First-principles data

* CrMoAs4 (P-3m1), 2 + 2 superlattice: TASK optical reflectance for 589 nm light 45.44 %, n at 589 nm 4.493, imaginary part of the refractive index at 589 nm 1.664, n at 193 nm 1.397, imaginary part of the refractive index at 193 nm 2.684
* CoZnSn (Amm2): PBEsol calculated band-gap energy 0.00 eV
* rock-salt scandium nitride (#225): r2SCAN volume per atom 11.5 Å3/atom [lab value: volume 10.94 Å³/atom (diffraction)]
* CuAlBr4 (I-4): GW (G0W0@r2SCAN) calculated band-gap energy 4.38 eV [lab value: CuAlBr4 (P-42c): optical gap 4.39 eV (powder, diffuse reflectance onset)]
* BiHfSb (#129), (1,1) superlattice: PBEsol C44 22.24 GPa, highest Γ-point phonon frequency of the simulation cell 161.1 cm⁻¹, Poisson's ratio (Voigt–Reuss–Hill average) 0.334, aggregate compressional wave velocity VP 3.414 km s⁻¹, shear sound speed (polycrystalline) 1.705 km s⁻¹, Debye characteristic temperature from elastic data 194.1 K
* beta-CuRbC2: r2SCAN volume per atom 24.9 Å3/atom [lab value: volume 24.47 Å³/atom (diffraction)]
* AlGaIn2Sb2As2 (#8), (2,2) superlattice: PBEsol E_form -0.16 eV per atom
* Pb2SeS (#166), (2,2) superlattice: PBEsol bulk modulus 57 GPa